Computed values

* Pb4SnS5 (space group I4/m), (100) surface, 4.6 Å film: PET-OMat-S (machine-learned potential) surface formation energy 0.32 J/m²
* Ba2SrAg (space group R3m): GGA-PBEsol N(E) within ~0.2 eV of EF 1.240 states/eV per atom, average vF 2.078 10⁵ m/s, isotropic shear modulus μ (Hill approximation) 3.81 GPa, polycrystalline Young's modulus (Hill) 10.29 GPa, elastic stiffness constant C11 19.35 GPa, elastic stiffness constant C12 6.49 GPa
* Hf3TaN4 (space group Pmm2), point defect Ti_Hf (site 2 of 3), 1 in 12: GGA-PBEsol N(E) within ~0.4 eV of EF 0.324 states/eV per atom
* TiTe2 (space group P63mc), sheet, 4 layers: r²SCAN+D3(BJ) (remark: doubtful: the result may have an error that comes from the set-up or the analysis) work function φ 4.98 eV [expt.: TiTe2 (1T-CdI2 type, P-3m1): work function 5.5 eV ((001) face, very-low-energy electron diffraction)]
* MgNbPd6 (space group P4/mmm), neutral point defect Mg_Nb, 32-atom cell: HISS N(E) within ~0.4 eV of EF 0.382 states/eV per atom
* tetragonal Mg2CoH5, neutral point defect V_H (site 2 of 2), 32-atom cell: GGA-PBEsol (remark: doubtful: the moment doesn't fit the electron count, so bands are partly filled on this k-mesh) total spin magnetic moment of the cell 0.821 μB, highest spin moment of any atom 0.279 μB
* Ti10SiGe (space group C2/m): HSE (remark: doubtful: it includes the strain energy of another functional's geometry) formation energy -0.27 eV atom⁻¹
* InBiS (space group C2/m), sheet, 5 layers: HSE06+D3 mean nearest-neighbour distance 2.659 Å, thickness between the outermost atoms 25.72 Å, average layer spacing d_avg 5.659 Å